Calculations on Ti2HfCN2 (Immm) (at 4 GPa) with vdW-DF-C09 yield an electronic density of states near the Fermi level (within about 0.2 eV) of 0.325 states/eV per atom.
Calculations on Hf2AlTiC4 (Pmmm) (+1% uniaxial strain along [100]) with PBE yield an electronic density of states near the Fermi level (within about 0.2 eV) of 0.334 states/eV per atom.
Calculations on trigonal ordered In$_{0.5}$Ga$_{0.5}$Sb (P3m1) with SevenNet-l3i5 (machine-learned potential) yield a frequency of the lowest Γ-point optical mode (negative values denote imaginary frequencies) of 25.56 cm⁻¹.
Calculations on orthorhombic ordered In$_{0.75}$Ga$_{0.25}$Sb$_{0.25}$As$_{0.75}$ (Pmm2) (+2% biaxial strain in the (001) plane) with r2SCAN yield a lattice parameter a of 4.396 angstrom, a length of lattice vector b of 4.422 angstrom, a lattice parameter c of 12.00 angstrom, a mass density of 5.415 g cm⁻³, an average nearest-neighbor distance ⟨d$_{NN}$⟩ of 2.636 angstrom and a shortest As–neighbor distance in the first coordination shell of 2.557 angstrom.
With PBEsol, we obtain for trigonal AuRhRb$_4$C$_4$ (P$\bar{3}$m1) (remark: doubtful: it includes the strain energy of another functional's geometry) a formation enthalpy of 0.20 eV per atom.
Calculations on monoclinic ordered MgSn$_{0.5}$Ge$_{0.5}$O$_3$ (Cm) (+1.6% biaxial strain in the (100) plane, other dimensions held) with PBEsol yield a strain energy of 4.806 meV/atom and an average in-plane stress (tensile positive) of 4.339 GPa.
Calculations on trigonal AlGaInSb$_3$ (P3m1) with PBEsol yield a frequency of the lowest Γ-point optical mode (negative values denote imaginary frequencies) of 33.30 cm⁻¹.
Calculations on CuAu-I Al$_{0.5}$Ga$_{0.5}$As with PET-OMat-S (machine-learned potential) (remark: without LO-TO splitting) yield a top zone-centre optical mode of 358 cm⁻¹.
Calculations on a freestanding sheet of ReMoS$_4$ (+0.8% biaxial strain in its plane) with PBE (remark: doubtful: the average over energy may be far from the value at the Fermi level itself, and can even change the other way) yield an electronic density of states near the Fermi level (within about 0.2 eV) of 0.574 states/eV per atom.
With PBE, we obtain for orthorhombic strontium titanium oxide (SrTiO$_3$) (Amm2) (on the lattice of BaTiO3) (remark: without LO-TO splitting) a top zone-centre optical mode of 573 cm⁻¹. Experimentally, unstrained SrTiO3 (cubic perovskite, Pm-3m) has a highest zone-centre phonon of 546 cm⁻¹ (earlier experimental reports).
With PBE, we obtain for orthorhombic Sn$_4$Al$_4$Fe$_4$Sc (Fmm2) a formation enthalpy of -0.02 eV per atom.
Calculations on trigonal Zn$_3$Pb$_3$SSe$_5$ (P3m1) with HSE06 yield a theoretical lowest direct bandgap of 1.241 eV.
With revPBE, we obtain for rhombohedral B$_6$N$_5$P (R3) (-3.6% biaxial strain in the (0001) plane) a m$_e$* of 0.41 m_e.
Calculations on tetragonal MnZr$_3$ (P4/mmm) with PET-OMat-S (machine-learned potential) yield a V/N of 19.6 A^3/atom.
Calculations on 4H-elemental silicon (P6$_3$/mmc) with PBEsol yield a theoretical band gap of 0.49 eV. Experiment gives Si (diamond-type) a band gap of 1.1 eV (indirect).
Calculations on monoclinic NiPtGe (Pm) (+1.6% biaxial strain in the (010) plane) with PBE yield a V/N of 14.5 A^3/atom.